## monoclinic hafnium oxide HfO2 [C2/m]
HSE06 results
calculated lowest direct bandgap: 6.57 eV
bandgap calculated with spin–orbit coupling (SOC): 6.18 eV
calculated direct band gap with SOC: 6.57 eV
measured: HfO2 (monoclinic, P21/c): smallest direct gap = 5.61 eV (powder, 300 K, diffuse reflectance); HfO2 (phase not stated): band gap = 5.6 eV (approximate, gate dielectric)

## cubic radium calcium osmium oxide Ra2CaOsO6 [Fm-3m]
HSE06 results
calculated lowest direct bandgap: 1.07 eV

## monoclinic calcium lanthanum palladium oxide CaLa2PdO6 [P21/c]
HSE06 results
calculated lowest direct bandgap: 3.65 eV
bandgap calculated with spin–orbit coupling (SOC): 3.60 eV

## triclinic Mg3Mn3O4(BO3)2 [P1]
r2SCAN+U results
calculated lowest direct bandgap: 0.84 eV

## C11H9F3RuS [P-1]
HSE06 results
calculated lowest direct bandgap: 5.21 eV
bandgap calculated with spin–orbit coupling (SOC): 5.20 eV

## monoclinic Fe2SbI8 [Cm]
r2SCAN+U+rVV10 results
calculated lowest direct bandgap: 1.07 eV
bandgap calculated with spin–orbit coupling (SOC): 0.92 eV

## orthorhombic NiC6N2H4Br2 [Pmc21]
HSE06 results
calculated lowest direct bandgap: 3.18 eV

## KOsONCl5 [P21/m]
HSE06 results
calculated lowest direct bandgap: 2.03 eV

## C3H4Cl2CuN2S [P21/c]
HSE06 results
calculated lowest direct bandgap: 3.40 eV

## orthorhombic PNF2 [Cmc21]
GW (G₀W₀@r2SCAN) results
calculated lowest direct bandgap: 9.66 eV
VBM quasiparticle weight Z: 0.82
quasiparticle renormalization factor Z at the CBM: 0.87

## tetragonal cesium lithium zinc telluride CsLiZnTe2 [I-4m2]
HSE06 results
calculated lowest direct bandgap: 2.49 eV
bandgap calculated with spin–orbit coupling (SOC): 2.19 eV
calculated direct band gap with SOC: 2.19 eV

## CaSb2Te4 [R-3m]
HSE06 results
calculated lowest direct bandgap: 0.87 eV
bandgap calculated with spin–orbit coupling (SOC): 0.51 eV
calculated direct band gap with SOC: 0.51 eV

## tetragonal manganese niobium molybdenum oxide MnNbMoO6 [P42nm]
HSE06 results
calculated lowest direct bandgap: 1.88 eV

## triclinic rubidium silver thorium chloride RbAg2ThCl8 [P-1]
r2SCAN+rVV10 results
calculated lowest direct bandgap: 0.18 eV
bandgap calculated with spin–orbit coupling (SOC): 0.16 eV

## trigonal barium calcium selenide Ba2CaSe3 [P-3m1]
HSE06 results
calculated lowest direct bandgap: 3.18 eV
bandgap calculated with spin–orbit coupling (SOC): 2.58 eV
calculated direct band gap with SOC: 3.05 eV

## triclinic Ba(AsF6)F [P-1]
HSE06 results
calculated lowest direct bandgap: 6.39 eV
bandgap calculated with spin–orbit coupling (SOC): 6.38 eV

## Li2PbCl4 [I-42d]
HSE06 results
calculated lowest direct bandgap: 4.91 eV
bandgap calculated with spin–orbit coupling (SOC): 3.86 eV
calculated direct band gap with SOC: 4.28 eV

## orthorhombic Mg(OH)F [Pnma]
GW (G₀W₀@r2SCAN) results
calculated lowest direct bandgap: 9.24 eV
VBM quasiparticle weight Z: 0.82
quasiparticle renormalization factor Z at the CBM: 0.89

## orthorhombic cesium gold fluoride CsAuF4 [Immm]
HSE06 results
calculated lowest direct bandgap: 4.75 eV
bandgap calculated with spin–orbit coupling (SOC): 4.43 eV
calculated direct band gap with SOC: 4.63 eV

## triclinic Hf2ON2 [P1]
HSE06 results
calculated lowest direct bandgap: 3.20 eV
bandgap calculated with spin–orbit coupling (SOC): 3.15 eV
calculated direct band gap with SOC: 3.20 eV

## tetragonal rubidium palladium uranium selenide Rb2Pd4U6Se17 [P4/mnc]
r2SCAN+rVV10 results
calculated lowest direct bandgap: 0.30 eV
bandgap calculated with spin–orbit coupling (SOC): 0.13 eV

## Sr(IO3)2·H2O [C2/c]
HSE06 results
calculated lowest direct bandgap: 5.23 eV
bandgap calculated with spin–orbit coupling (SOC): 5.01 eV
calculated direct band gap with SOC: 5.18 eV

## monoclinic SrGe(AsO4)2 [C2/m]
HSE06 results
calculated lowest direct bandgap: 5.10 eV
bandgap calculated with spin–orbit coupling (SOC): 4.96 eV

## orthorhombic lithium manganese protactinium sulfide LiMnPaS4 [Imma]
r2SCAN results
calculated lowest direct bandgap: 0.91 eV
bandgap calculated with spin–orbit coupling (SOC): 0.74 eV

## triclinic C14H12N4O4 [P-1]
HSE06 results
calculated lowest direct bandgap: 2.55 eV
bandgap calculated with spin–orbit coupling (SOC): 2.48 eV

## monoclinic yttrium iridium oxide YIrO5 [C2/c]
HSE06 results
calculated lowest direct bandgap: 0.79 eV
bandgap calculated with spin–orbit coupling (SOC): 0.77 eV
calculated direct band gap with SOC: 0.95 eV

## monoclinic rubidium silver yttrium bromide RbAgYBr6 [C2]
HSE06 results
calculated lowest direct bandgap: 1.26 eV

## RbPu2Cl5 [I4/mcm]
HSE06 results
calculated lowest direct bandgap: 1.05 eV

## K2ZnPH [P21/m]
HSE06 results
calculated lowest direct bandgap: 2.80 eV
bandgap calculated with spin–orbit coupling (SOC): 2.67 eV

## monoclinic indium tin sulfide In10SnS14 [Pm]
HSE06 results
calculated lowest direct bandgap: 1.85 eV
bandgap calculated with spin–orbit coupling (SOC): 1.66 eV
calculated direct band gap with SOC: 1.84 eV

## triclinic C5H10Cl2CuN4 [P-1]
HSE06 results
calculated lowest direct bandgap: 3.28 eV

## tetragonal silver indium aluminum telluride Ag2InAlTe4 [I-4]
GW (G₀W₀@r2SCAN) results
calculated lowest direct bandgap: 1.64 eV
VBM quasiparticle weight Z: 0.77
quasiparticle renormalization factor Z at the CBM: 0.79
bandgap calculated with spin–orbit coupling (SOC): 1.46 eV
calculated direct band gap with SOC: 1.46 eV